DFT results

Calculations on ReMn3Zn4 (space group #123) with MACE-MPA-0 (machine-learned potential) yield a frequency of the lowest Γ-point optical mode (negative values denote imaginary frequencies) of -72.01 cm-1. With GGA-PBE, we obtain for InGa2AlP4 (space group #6) (+0.5% biaxial strain parallel to (010)) a unit-cell parameter a of 6.914 Å, a cell length b of 3.959 Å, a unit cell dimension c of 6.924 Å, a ρ of 3.764 g/cc, an average nearest-neighbor distance of 2.410 Å and a minimum first-shell distance around Al of 2.368 Å. With GGA-PBEsol, we obtain for Ge6TeSe5 (space group #8) (under uniaxial strain of +1.2% in the [001] direction) a mean atomic volume of 23 A^3/atom. With CHGNet 0.3.0 (machine-learned potential), we obtain for LaSbRu2O6 (space group R32) a frequency of the lowest Γ-point optical mode (negative values denote imaginary frequencies) of -111.4 cm-1. Calculations on a two-dimensional crystal of KBiCl4 (at the lattice parameters of AgBiCl4) with GGA-PBEsol yield a VBM depth below vacuum of 7.5 eV. With GGA-PBEsol, we obtain for hcp Cd (space group P63/mmc) (-4.5% biaxial strain in the (0001) plane, other dimensions held) (remark: without LO-TO splitting) an ω_max(Γ) of 111 cm-1. Calculations on La2CoO4 (space group #64) (Cmc2₁ starting structure) with TPSS (remark: doubtful: it includes the strain energy of another functional's geometry) yield a formation energy per atom of -2.7 eV/atom. With PET-OMat-S (machine-learned potential), we obtain for Pb4SnSe5 (space group I4/mmm) (-1.5% biaxial strain in the (001) plane) a strain energy of 5.209 meV/atom and a ⟨σ_∥⟩ (tension positive) of -1.983 GPa. Calculations on HfZrS3Se (space group #156) with PBE0@PBE yield a computed minimum direct band gap of 2.789 eV. Calculations on In2Ga3AlP6 (space group #156) with GFN1-xTB (tight binding) yield a Voigt–Reuss–Hill shear modulus of 32.42 GPa, an E_VRH of 84.41 GPa, an elastic constant C11 of 115.4 GPa, an elastic constant C12 of 52.84 GPa, an elastic constant C13 of 38.56 GPa and an elastic constant C33 of 149.0 GPa. Calculations on H2CoSeO5 (space group #15) with GGA-PBE yield a max. atomic spin moment m_s of 2.599 μ_B. With DFT-LDA, we obtain for Ta2Nb2C3Si (space group #160) (under uniaxial strain of +1.5% in the [0001] direction) a unit-cell parameter a of 3.092 Å, a unit cell dimension c of 35.91 Å, a ρ of 10.25 g/cc, an average nearest-neighbor distance of 2.249 Å, a minimum first-shell distance around Si of 2.808 Å and a maximum first-shell Si–neighbour separation r_max of 3.092 Å. Calculations on FeCo3PtNi3 (space group P-4m2) (-0.8% uniaxial strain along [001]) with MACE-MPA-0 (machine-learned potential) yield a mean atomic volume of 12 A^3/atom. With MACE-MPA-0 (machine-learned potential), we obtain for Pb4Cd2Se4TeS (space group #38) (remark: without LO-TO splitting) an ω_max(Γ) of 180 cm-1. When unstrained Na2ZnBr4 (Pnma) is measured, the volume is 29.81 Å³/atom (diffraction). With PET-OMat-S (machine-learned potential), we obtain for Na2ZnBr4 (space group Pnma) (-2.25% biaxial strain in the (001) plane) a mean atomic volume of 30 A^3/atom. Calculations on NiSi3P4 (space group #121) (under uniaxial strain of +4.5% in the [110] direction) with PET-OMAD-S (machine-learned potential) yield a strain energy of 12.46 meV/atom and a uniaxial stress (+ tensile, − compressive) of 5.176 GPa. Calculations on CoAgAl2 (space group #123) (ferromagnetically ordered) with GGA-PBEsol yield an electronic density of states near the Fermi level (within about 0.4 eV) of 0.378 states/eV per atom, a spin polarization near E_F of 3.09 % and a max. atomic spin moment m_s of 0.533 μ_B. With r²SCAN+D3(BJ)-ATM, we obtain for In4Bi3Sb (space group P-43m) a computed E_gap of 0.0 eV. Calculations on Sc2BiO4Br (space group #123) with GW (G0W0 from PBEsol) yield a computed minimum direct band gap of 3.876 eV. Calculations on CdCr3Ni8O16 (space group #115) with r2SCAN meta-GGA yield a computed E_CBM − E_VBM over the mesh k-points only (may exceed the true E_g, taken as 0 if below 0.1 eV) of 0.00 eV. Calculations on MoVSSe3 (space group #156) (+2% biaxial strain parallel to (0001)) with PBE+D3(BJ) yield a mean atomic volume of 19 A^3/atom. Calculations on Mg3ZnO4 (space group Pm-3m) (+1.6% biaxial strain in the (001) plane, other dimensions held) with SCAN yield a strain energy of 5.672 meV/atom and a ⟨σ_∥⟩ (tension positive) of 6.259 GPa. Calculations on WSe3 (space group P4/ncc) (-1% biaxial strain in the (001) plane) with PET-MAD-S 1.6+D3(BJ) (machine-learned potential) (remark: doubtful: it relaxed to a cell whose proportions differ from the given one's by over 8%) yield a strain energy of 2.492 meV/atom and a ⟨σ_∥⟩ (tension positive) of -1.460 GPa. Calculations on Sn3GeSi2N8 (space group #6) with PBE+D3(BJ) yield a conduction-band effective mass of 0.25 mₑ. With r²SCAN+D3(BJ), we obtain for BiIr2NbS8 (space group #31) (-2% biaxial strain parallel to (001)) a strain energy of 10.89 meV/atom and a ⟨σ_∥⟩ (tension positive) of -4.343 GPa. Calculations on Mo3TaS8 (space group #187) with GFN1-xTB (tight binding) (remark: doubtful: it relaxed to a cell whose proportions differ from the given one's by over 8%) yield a mean atomic volume of 18 A^3/atom. Calculations on ZrGeSi4N8 (space group #6) (-3.6% biaxial strain parallel to (001)) with GGA-PBE yield a strain energy of 34.41 meV/atom and a ⟨σ_∥⟩ (tension positive) of -13.13 GPa. With GGA-PBEsol, we obtain for AsTe (space group Fm-3m) a mean atomic volume of 25 A^3/atom. With r2SCAN meta-GGA, we obtain for K2TeOF4 (space group #63) (pressurized to 20 GPa) a computed minimum direct band gap of 4.731 eV. Calculations on GaAlN2 (space group #156) with HSEsol yield a computed minimum direct band gap of 4.188 eV. Calculations on Zn2SnGeO6 (space group #146) with GGA-PBEsol yield a computed E_gap of 1.4 eV. With PW91, we obtain for CsVBr3 (space group P63/mmc) (spins ferromagnetic) a magnetic moment of 0.5 μB per atom.